With DFT (PBE), we obtain for the (100) surface of Au4N3F3 (C2) (13.4 Å film) an ionization energy of 5.84 eV. With PBE+D3(BJ), we obtain for a 2D sheet of BiSbSeTe2 (R3m, no. 160) (3 ML) (remark: doubtful) an ionization energy of 5.45 eV. With DFT (PBE), we obtain for a (101)-oriented surface of WGe2 (I4/mmm, no. 139) (film thickness 9.3 Å) a work function of 4.71 eV. With DFT-LDA, we obtain for a 2D sheet of BiSb3Te6 (Pm, no. 6) (2 ML) a mean electron effective mass of 0.08 m_e. Calculations on the neutral Si vacancy (V_{Si}) (next to 2 Co and 2 Ni) in Ni2CoSi6 (Immm, no. 71) (simulation box of 36 atoms) with DFT (PBEsol) yield a density of states within about 0.4 eV of the Fermi level of 0.222 states/eV per atom. With DFT-LDA, we obtain for Ga replacing Zn (Ga_{Zn}) (site 3 of 3) in ZnMgO2 (P3m1, no. 156) (x_Ga = 16.7%) a lattice constant a of 3.243 Å, a lattice constant c of 15.32 Å, a mean distance from the doped site to its 4 nearest neighbours of 1.950 Å and a change in volume per atom of 1.407 %. With r2SCAN+D3(BJ), we obtain for a 2D sheet of Mg3Br5Cl an electron affinity of 1.82 eV. With PET-OMAD-S (machine-learned potential), we obtain for GaSc3N4 (Pm-3m, no. 221) an energy of mixing from ScN and GaN in the Fm-3m structure of 66.03 meV/atom. With vdW-DF-C09, we obtain for a neutral Si vacancy (site 5 of 5) in SnSi5 (P-3m1) (36-atom cell) a density of states within about 0.4 eV of the Fermi level of 0.171 states/eV per atom. With r2SCAN+SOC, we obtain for Cs2ClBr (R-3m, no. 166) (remark: doubtful) a hole mass (harmonic mean over directions) of 2.550 m_e. Calculations on N replacing O (N_{O}) in lithium niobite (NbLiO2) (substitution level 1/16) with DFT-LDA yield a substitution energy of 3.15 eV. With DFT-LDA, we obtain for the neutral Al vacancy (V_{Al}) (next to 3 As and 1 P) in Al2PAs (R3m, no. 160) (simulation box of 52 atoms) a mean outward shift of the defect site's first shell of neighbours of -0.283 Å and a largest shift of a host atom of 0.334 Å. With PW91, we obtain for AlGa3N4 (P-43m) (remark: doubtful: it includes the strain energy of another functional's geometry) an energy of mixing from GaN and AlN in the F-43m structure of 2.020 meV/atom. With DFT (PBEsol), we obtain for Al6Ga4In2As3P9 (P1, no. 1) a volume of 21.7 Å³/atom. With DFT (r2SCAN), we obtain for a 2D sheet of InSbTeSe2 (remark: doubtful: it includes the strain energy of another functional's geometry) an energy of mixing from InSbTe3 and InSbSe3 as such sheets of 30.29 meV/atom. Calculations on a (11-20)-oriented surface of NiPtCoFe3 (P3m1, no. 156) (film thickness 6.0 Å) with DFT-LDA yield a mean distance to the nearest neighbour of 2.352 Å, a distance between the film's outermost nuclei of 4.021 Å and a shortest distance between two atoms of 2.278 Å. Measurements on WO3 (P21/c) find a volume of 13.24 Å³/atom (diffraction). Calculations on ReO3-type WO3 with DFT (PBE) yield a volume of 14.0 Å³/atom. With DFT-LDA, we obtain for Co3IrGa12 (Amm2) (remark: doubtful: it includes the strain energy of another functional's geometry) a formation energy of -0.33 eV/atom. Calculations on Zr2Se3S (Cm, no. 8) with PBE+D3(BJ) yield a lattice constant a of 13.57 Å, a lattice constant b of 3.715 Å, a lattice constant c of 6.422 Å, a density of 5.254 g/cm³, a mean distance to the nearest neighbour of 2.618 Å and a β of the conventional cell of 118.2 °. Calculations on a 2D sheet of SnZrS4 with LAK yield an electron affinity of 6.17 eV. With DFT-LDA, we obtain for Ca2PtZn (Amm2) a calculated band gap of 0.00 eV. When bulk ZnO (wurtzite, P63mc) is measured, the band gap is 3.37 eV. Calculations on a (110)-oriented surface of B1 ZnO (film thickness 15.1 Å) with WC (remark: doubtful: the gap is so narrow that the bands may be crossed or inverted) yield a calculated smallest direct gap of 0.141 eV. With DFT (r2SCAN), we obtain for LuAlO3 (R3c) a volume of 10.0 Å³/atom. With DFT (PBE), we obtain for Pt2CdSn (P-6m2) a volume of 20.8 Å³/atom.